Simulation summary

PtPdSi₂ (P2₁/m, monoclinic) was studied in DFT-PBE, where its density of states within about 0.2 eV of the Fermi level equals 0.249 states/eV per atom.
Within PBE+D3(BJ), BiSbTe₂ (P3m1, trigonal) is found to have a computed gap between filled and empty levels of 0.076 eV.
the ordered Ge₀.₇₅Si₀.₂₅ (101̄0) surface (P6₃mc, hexagonal) (6.9 Å film with H-terminated surfaces) was studied in HSE06@PBE, where its computed band gap equals 1.68 eV.
Within SCAN, TiMoNi₄ (F4̄3m, cubic) is found to have a density of states within about 0.4 eV of the Fermi level of 0.996 states/eV per atom, a spin polarisation near the Fermi level of 4.21 % and a largest spin moment on one atom of 1.082 μB.
C (Fd3̄m, cubic) was studied in DFT-PBE, where its longitudinal speed of sound in a polycrystal equals 17.95 km/s, its transverse speed of sound in a polycrystal equals 12.18 km/s and its elastic Debye temperature equals 2217 K. In the lab, it shows a longitudinal speed of sound of 18.2 km/s (diamond, 298 K), a transverse speed of sound of 12.8 km/s (diamond) and a Debye temperature of 1860 K (diamond, approximate).
L12 MnPt₃ was studied in DFT-PBEsol, where its net magnetic moment equals 1.05 μB per atom. Measurements on MnPt3 (Pm-3m) find a saturation moment per atom of 1.01 μB.
A titanium-on-bismuth substitution in Li₂NbBiO₆ (R3, rhombohedral) (1 of 4 replaced) was studied in PBE+U (remark: doubtful), where its net spin moment of the cell equals 0.998 μB.
A silicon-on-arsenic substitution in BaAgAs (P6₃/mmc, hexagonal) (1 of 8 replaced) was studied in DFT-PBE (remark: doubtful), where its net spin moment of the cell equals 0.376 μB and its largest spin moment on one atom equals 0.033 μB.
A titanium-on-indium substitution in InHF₂ (P4/mmm, tetragonal) (1 of 8 replaced) was studied in DFT-PBE, where its lattice constant a equals 4.267 Å, its lattice constant c equals 3.730 Å, its mean distance from the doped site to its 2 nearest neighbours equals 1.860 Å and its change in volume per atom equals 1.604 %.
Within DFT-PBEsol, a neutral germanium vacancy (next to 4 Si) in Si₃Ge₂Sn (Imm2, orthorhombic) (30-atom supercell) is found to have a mean outward shift of the defect site's first shell of neighbours of -0.647 Å and a largest shift of a host atom of 2.410 Å.
Within HSE06@PBE, the wurtzite ZnS (101̄0) surface (film 6.6 angstroms in thickness) is found to have a computed smallest direct gap of 3.559 eV. As measured, bulk ZnS (2H, P63mc) has a band gap of 3.91 eV (2 K, gap at Gamma).
Within MACE-MPA-0 (machine-learned potential), NaLi₂TlTe₃ (P4/mmm, tetragonal) is found to have a formation energy of -0.56 eV per atom.
Within DFT-PBE, a phosphorus-on-oxygen substitution in rutile GeO₂ (P4₂/mnm, tetragonal) (-2% biaxial strain in the (001) plane, 1/16 doping) is found to have a net spin moment of the cell of 1 μB and a largest spin moment on one atom of 0.365 μB.
The (11-20) surface of TaWC (P3m1) (6.1 Å film) was studied in DFT-PBE (remark: doubtful: it includes the strain energy of another functional's geometry), where its surface energy equals 3.63 J/m².
the HfZr₂N₃ (001) surface (Immm, orthorhombic) (film 19.3 angstroms in thickness) was studied in optB86b-vdW (remark: doubtful: it includes the strain energy of another functional's geometry), where its surface energy equals 2.95 J/m².
Within LAK, Sb4Se3Te3 (P-1) is found to have a computed gap between filled and empty levels of 0.067 eV.